{"formula": "niobium rhenium silicide NbReSi", "sg": "P31m", "case": "neutral vacancy on the rhenium sublattice, 27-atom cell, from the pure elements", "xc": "optB88-vdW", "remark": "doubtful: it includes the strain energy of another functional's geometry", "formation enthalpy [eV]": 0.2}
{"formula": "Mo4BCP2", "sg": "P-3m1", "case": "arsenic dopant on a phosphorus site, 1 in 8", "xc": "GGA-PBE", "N(E) within ~0.4 eV of EF [states/eV per atom]": 0.653}
{"formula": "KBe2BO3F2", "sg": "R32", "case": "neutral vacancy on the potassium sublattice, 36-atom cell, from the pure elements", "xc": "LDA", "remark": "doubtful: it includes the strain energy of another functional's geometry", "formation enthalpy [eV]": 6.8}
{"formula": "B20 RuGe", "xc": "WC", "remark": "doubtful: the gap is so narrow that the bands may be crossed or inverted", "computed direct band gap [eV]": 0.263, "measured": "band gap 0.15 eV (B20 cubic, ceramic, electrical resistivity)"}
{"formula": "indium scandium oxide InScO3", "sg": "C2/m", "xc": "vdW-DF-C09", "computed direct band gap [eV]": 2.689}
{"formula": "yttrium rhodium germanide YRh2Ge2", "sg": "I4/mmm", "case": "(100) face, 8.2 Å film", "xc": "GGA-PBEsol", "computed Eg [eV]": 0.0}
{"formula": "W2Se3Te", "sg": "Pmc2_1", "case": "nanosheet, 1 layer", "xc": "PET-OMat-S+D3(BJ) (machine-learned potential)", "E_f [eV per atom]": -0.3}
{"formula": "δ′-niobium nitride (10-10)", "case": "12.8 Å film", "xc": "LDA", "N(E) within ~0.2 eV of EF [states/eV per atom]": 0.475}
{"formula": "hcp cobalt", "sg": "P6_3/mmc", "xc": "GGA-PBE", "N(E) within ~0.4 eV of EF [states/eV per atom]": 0.892, "spin polarization ratio near the Fermi energy [%]": -58.16, "maximum local spin moment [Bohr magnetons]": 1.693, "measured": "ordered moment 1.71 μB (powder, for Co)"}
{"formula": "antifluorite Li2Se", "sg": "Fm-3m", "case": "(110) surface, 8.5 Å film", "xc": "GGA-PBE", "surface formation energy [J/m^2]": 0.4}
{"formula": "CuNiSeTe", "sg": "R3m", "xc": "MACE-MPA-0 (machine-learned potential)", "E_f [eV per atom]": -0.1}
{"formula": "Pt6CoPdSi8", "sg": "Pm", "xc": "SevenNet-0 (machine-learned potential)", "aggregate shear-wave velocity VS [km s⁻¹]": 1.726, "elastic-constant Debye temperature TD [K]": 236.6}
{"formula": "rock-salt barium telluride", "sg": "Fm-3m", "case": "neutral interstitial hydrogen, 32-atom cell, Te-rich", "xc": "LDA", "formation enthalpy [eV]": 1.3}
{"formula": "Ge4Si", "sg": "I-4m2", "xc": "GFN1-xTB (tight binding)", "computed E_LUMO − E_HOMO [eV]": 0.146}
{"formula": "tantalum tungsten molybdenum nitride TaWMoN3", "sg": "P3m1", "case": "neutral vacancy on the tantalum sublattice, 24-atom cell", "xc": "LDA", "N(E) within ~0.4 eV of EF [states/eV per atom]": 0.358}
{"formula": "ScV2N2Br", "sg": "P-6m2", "xc": "GGA-PBE", "average volume per atom [Å^3/atom]": 13}
{"formula": "zirconium carbosulfide MAX phase", "xc": "r²SCAN", "N(E) within ~0.4 eV of EF [states/eV per atom]": 0.231}
{"formula": "Sb2STe2", "sg": "R3m", "case": "sheet, 1 layer", "xc": "SevenNet-l3i5+D3(BJ) (machine-learned potential)", "E_f [eV per atom]": -0.1}
{"formula": "TiSnS3Se", "sg": "P3m1", "case": "under +1.6% of biaxial strain in the (0001) plane", "xc": "LDA", "computed E_LUMO − E_HOMO [eV]": 0.000}
{"formula": "AgSnTeSe", "sg": "R3m", "xc": "GGA-PBE", "average volume per atom [Å^3/atom]": 26}
{"formula": "lithium scandate (001)", "sg": "P4_12_12", "case": "9.9 Å film", "xc": "HSE", "computed Eg [eV]": 4.6}
{"formula": "Ba2Mg intermetallic", "sg": "I4/mcm", "case": "neutral vacancy on the magnesium sublattice, 24-atom cell", "xc": "GGA-PBEsol", "mean radial displacement of the defect's first coordination shell (positive outward) [Å]": 0.028, "maximum host-atom displacement Δr_max [Å]": 0.249}
{"formula": "LaScTiBiO6", "sg": "Pm", "xc": "GGA-PBEsol", "density [g/cm³]": 6.338, "average nearest-neighbor distance [Å]": 1.998, "a [Å]": 5.181, "unit-cell parameter b [Å]": 3.519, "unit cell dimension c [Å]": 7.713, "conventional unit-cell parameter β [degrees]": 90.21}
{"formula": "magnesium silicon nitride (11-20)", "sg": "P3m1", "case": "7.8 Å film", "xc": "r²SCAN", "remark": "doubtful: it includes the strain energy of another functional's geometry", "surface formation energy [J/m^2]": 1.1}
{"formula": "MoSSe", "sg": "P-6m2", "case": "neutral S vacancy, 24-atom cell", "xc": "rev-vdW-DF2", "computed E_LUMO − E_HOMO [eV]": 0.072}
{"formula": "Si2CGe (010)", "sg": "Cm", "case": "3.4 Å film", "xc": "GGA-PBE", "surface formation energy [J/m^2]": 0.7}
{"formula": "ScIn3O6", "sg": "R3", "case": "Ca substituting for Sc, 1 in 4", "xc": "LDA", "remark": "doubtful: it includes the strain energy of another functional's geometry", "substitution energy E_sub [eV]": 4.3}
{"formula": "cobalt aluminate spinel", "case": "neutral aluminum-on-cobalt antisite, 56-atom cell, from the pure elements", "xc": "GGA-PBE", "remark": "doubtful: it includes the strain energy of another functional's geometry", "formation enthalpy [eV]": -3.8}
{"formula": "potassium gold germanide K3AuGe4", "sg": "Pmmn", "xc": "HSE06@PBE", "computed direct band gap [eV]": 1.252}
{"formula": "BaSrCuO3", "sg": "Imm2", "xc": "GGA-PBE", "N(E) within ~0.2 eV of EF [states/eV per atom]": 0.128}
{"formula": "Y2GaInN4", "sg": "R-3m", "case": "(11-20) surface, 8.4 Å film", "xc": "r²SCAN", "surface formation energy [J/m^2]": 1.9}
{"formula": "antimony tribromide", "sg": "R-3", "case": "nanosheet, 3 layers", "xc": "r2SCAN+D3(BJ)", "average nearest-neighbor distance [Å]": 2.611, "thickness between the outermost atoms [Å]": 16.08, "average spacing between neighboring layers [Å]": 6.406}